Simulation summary

GFN1-xTB (tight binding) predicts that β-Si3N4 (P63/m) (+1.5% uniaxial strain along [0001]) has a V/N of 11.4 A^3/atom. In the lab, unstrained Si3N4 (P63/m) shows a volume of 10.40 Å³/atom (295 K, diffraction).